Calculated properties

BEEF-vdW predicts that Au1 Cu1 Hf2 Sc4 (Pmmm, No. 47) (+3% shear, axes [010] and [001]) has a density of states within about 0.2 eV of the Fermi level of 1.100 states/eV per atom.

GGA-PBEsol gives Zr3Bi2Sb (Cmcm) (-4.5% uniaxial strain along [010]) a theoretical band gap of 0.00 eV.

r2SCAN meta-GGA predicts that Au5Sn (R32) has a volume of 18.4 Å³/atom. Experimentally, Au5Sn (R32) has a volume of 17.88 Å³/atom (diffraction).

r2SCAN meta-GGA predicts that Cd8 Cu3 Ir1 (Pm$\bar{3}$m, No. 221) (fixed Cu$_3$IrIn$_8$ cell) has a theoretical band gap of 0.00 eV.

r2SCAN meta-GGA gives Co2 Hf1 In2 Ir2 Zr1 (P$\bar{4}$m2, No. 115) a volume of 16.4 Å³/atom.

optB88-vdW predicts that F3 Kr1 (P2$_1$/c, No. 14) has a theoretical smallest direct gap of 2.813 eV.

HSE06 hybrid DFT gives Ce1 Ni1 (Pm$\bar{3}$m, No. 221) a formation energy of -0.15 eV/atom. Experimentally, Ce1 Ni1 (Cmcm) has a formation enthalpy of -60.6 kJ/mol, or -0.314 eV/atom (298 K, high temperature calorimetry).

HSE06 hybrid DFT predicts that Al3 As2 B2 N3 (R3m, No. 160) (remark: doubtful: it includes the strain energy of another functional's geometry) has a formation energy of -0.46 eV/atom.

r2SCAN meta-GGA predicts that Ir8 Ni3 (C2/m, No. 12) has a density of states within about 0.4 eV of the Fermi level of 1.151 states/eV per atom.

GGA-PBEsol gives Co3 Fe2 Mn1 Ni2 (P$\bar{4}$m2, No. 115) (fixed MnCo$_3$Pt$_2$Ni$_2$ cell) a mean distance to the nearest neighbour of 2.516 Å and a mean distance from the Fe site to its 12 nearest neighbours of 2.567 Å.

MACE-MPA-0 (machine-learned potential) gives Al1 As3 Ga2 (Cm, No. 8) (remark: without LO-TO splitting) a highest zone-center phonon of 329 cm-1.

BEEF-vdW gives Be1 Li2 Si1 Te4 (Ama2, No. 40) a theoretical band gap of 0.00 eV.